Computed values

GFN1-xTB (tight binding) gives β-silicon nitride (under an applied pressure of 5 GPa) a conduction-band effective mass of 1.25 mₑ. When Si3N4 (amorphous) is measured, the electron mass is 0.5 m_e (film, approximate value).
PBEsol gives rhombohedral gallium phosphide in R3̄m (+2% (112̄0) biaxial strain, out-of-plane dimension fixed) (remark: doubtful) a static dielectric constant of 14.5. When unstrained GaP (zincblende, F-43m) is measured, the static permittivity is 11.1 (300 K).
PBE gives Pb3Zr2TiO9 in Amm2 (-1% biaxial strain in the (001) plane) an energy difference ΔE with respect to the unstrained lattice of 2.479 meV/atom and a direction-averaged in-plane stress σip (positive for tension) of -2.656 GPa.
LDA predicts that trigonal N₃NbTaV in P3m1 (uniaxial ε_[0001] = +3%, ε⊥ = 0) (remark: doubtful) has an average DOS within approximately ±0.2 eV of the Fermi level of 0.099 states/eV per atom.
SevenNet-0 (machine-learned potential) predicts that tetragonal ordered TlCl₀.₅Br₀.₅ in P4/mmm has a formation enthalpy of -1.03 eV/atom.
LDA gives orthorhombic Mo₂ReSe₈W in Pmm2 a formation enthalpy of -0.53 eV/atom.
MACE-MPA-0 (machine-learned potential) predicts that hexagonal LiPbSi in P6₃/mmc has a formation enthalpy of 0.14 eV/atom.
WC predicts that tetragonal CuGaSi in P4/nmm has a calculated band gap of 0.00 eV.
PBEsol gives trigonal AlCu₂InO₄ in P3̄m1 (remark: without LO-TO splitting) a highest-frequency Γ mode without LO–TO splitting of 748 cm⁻¹.
PET-OMat-S (machine-learned potential) gives tetragonal As₂Se₄Sn in I4̄m2 a V/N of 25.0 Å³ per atom.
r2SCAN predicts that cubic Fe₂MnSi in Fm3̄m has a magnetic moment of 0.75 μ_B/atom. In the lab, it shows a saturation moment per atom of 0.4625 μB (2 K, spontaneous magnetization).
HSE06@PBE predicts that tetragonal BrI₂Tl₃ in P4/mmm has a calculated band gap of 1.95 eV.
PBEsol gives tetragonal BaCoHfO₄ in I4mm a magnetic moment of 0.21 μ_B/atom.
PBE+U gives cubic Co₆Gd₁₂Sn in Im3̄ a magnetic moment of 4.47 μ_B/atom.
PBE+D3(BJ) predicts that orthorhombic NbSe₈W₃ in Imm2 (-3% [001] uniaxial strain) has an energy difference ΔE with respect to the unstrained lattice of 10.94 meV/atom and a longitudinal stress in uniaxial tension (+) or compression (−) of -5.862 GPa.
PBE gives trigonal Al₂Cu₆GaIn₃O₁₂ in P3̄1m (+1% (0001) biaxial strain) an energy difference ΔE with respect to the unstrained lattice of 0.994 meV/atom.
PBEsol predicts that orthorhombic CGe₂O₈Sn in Cmm2 (at the lattice parameters of SnGe₂SiO₈) has a mean nearest-neighbor separation of 1.678 Å and a mean distance between the carbon site and the 6 closest atoms of 1.885 Å.
LDA gives a 2D sheet of indium(III) telluride a vacuum work function of 5.47 eV.
PBE+D4 predicts that a sheet of GaSbSeTe2 (remark: doubtful) has an ionisation energy of 5.11 eV.
PBE predicts that tetragonal Cl₆Cs₂PbSn in P4/mmm (+2.25% [110]/[001] shear strain) has a harmonic average of the effective mass of holes over crystal directions of 0.162 mₑ, an energy difference ΔE with respect to the unstrained lattice of 0.313 meV/atom and a shear stress τ of 0.124 GPa.
GLLB-SC gives rhombohedral ordered CdSe₀.₅S₀.₅ in R3m a calculated band gap of 1.55 eV.
PET-OMat-S (machine-learned potential) predicts that monoclinic Hg₃Pt₃Sn₂ in Pm has a formation enthalpy of -0.13 eV/atom.
PBEsol gives rhombohedral GaInO₃ in R32 (-0.5% (0001) biaxial strain) an energy difference ΔE with respect to the unstrained lattice of 0.740 meV/atom and a direction-averaged in-plane stress σip (positive for tension) of -1.904 GPa.
LDA predicts that monoclinic AlBr₂Cl₂Cu in Cm has a V/N of 22.0 Å³ per atom.
r2SCAN predicts that hexagonal In₂Mg₂O₅ in P6₃/mmc (+2% (112̄0) biaxial strain) has a V/N of 13.2 Å³ per atom.
rigid-ion Morse (force field) predicts that spinel magnesium orthosilicate (+3.6% [001]/[110] shear strain) has a min. optical phonon freq. at Γ (imag. as negative) of 220.9 cm⁻¹.
PBEsol gives rhombohedral ordered Zr₀.₅Ti₀.₅N in R3̄m an average DOS within approximately ±0.2 eV of the Fermi level of 0.389 states/eV per atom and an average vF of 6.808 10⁵ m/s.
PBEsol predicts that cubic aluminum in Fm3̄m (+2% [111] uniaxial strain) has an average DOS within approximately ±0.2 eV of the Fermi level of 0.394 states/eV per atom, an average vF of 15.04 10⁵ m/s, an energy difference ΔE with respect to the unstrained lattice of 1.364 meV/atom and a longitudinal stress in uniaxial tension (+) or compression (−) of 2.185 GPa.
rSCAN predicts that tetragonal Ba₂O₆SnZr in P4/mmm (-0.5% (001) biaxial strain) has a harmonic average of the effective mass of holes over crystal directions of 1.287 mₑ.
PBEsol predicts that ZnSnPAs in I212121 (+0.75% uniaxial strain along [001]) has a cell length a of 5.695 Å, a lattice parameter b of 5.724 Å, a lattice parameter c of 11.60 Å, a crystal density of 5.092 g/cm3, a mean nearest-neighbor separation of 2.430 Å and a d_min(As–first shell) of 2.451 Å.
GW (G₀W₀@PBE) predicts that KSrH3 in Pm-3m has a calculated band gap of 3.15 eV.
SevenNet-l3i5 (machine-learned potential) gives tetragonal CoFe₆Pt in P4/mmm (uniaxial ε_[110] = -3.6%, ε⊥ = 0) an energy difference ΔE with respect to the unstrained lattice of 14.85 meV/atom and a longitudinal stress in uniaxial tension (+) or compression (−) of -10.94 GPa.